Simulation summary

Within DFT-r2SCAN, ordered CaGa0.5Al0.5 (No. 123) is found to have a volume of 24.9 Å³/atom. Ag3Ca2Ge2 (No. 12) was studied in DFT-r2SCAN, where its volume equals 21.2 Å³/atom. NpPbNaCl6 (No. 163) was studied in r2SCAN+rVV10, where its volume equals 29.4 Å³/atom. Nb3Fe8Rh (P3m1) was studied in DFT-r2SCAN, where its volume equals 13.3 Å³/atom. Sr3Cu2Zn2Sb4 (P-3m1) was studied in r2SCAN+rVV10, where its volume equals 26.2 Å³/atom. Au5PtY6 (No. 71) was studied in DFT-r2SCAN, where its volume equals 22.7 Å³/atom. Within DFT-r2SCAN, AuPt4Ba8 (No. 8) is found to have a volume of 45.2 Å³/atom. Ga5Ir2Sc5 (No. 71) was studied in DFT-r2SCAN, where its volume equals 18.0 Å³/atom. Within DFT-r2SCAN, AuZrSc2N (No. 123) is found to have a volume of 17.0 Å³/atom. Experiment gives Bi(IO3)3 (P21/c) a volume of 15.37 Å³/atom (diffraction). Bi(IO3)3 (P21/c) was studied in DFT-r2SCAN, where its volume equals 15.7 Å³/atom. Within r2SCAN+U, CoHgCuF6 (No. 15) is found to have a volume of 13.4 Å³/atom. Within r2SCAN+rVV10, Sr2Au2BiP (P-6m2) is found to have a volume of 26.3 Å³/atom. Pd5Pt4Zn4 (I4/m) was studied in DFT-r2SCAN, where its volume equals 14.5 Å³/atom. Within DFT-r2SCAN, Ba2CrH6 (Fm-3m) is found to have a volume of 14.6 Å³/atom. In2Mg6La (No. 123) was studied in DFT-r2SCAN, where its volume equals 24.9 Å³/atom. Within DFT-r2SCAN, AmSiF7 (P21) is found to have a volume of 13.2 Å³/atom.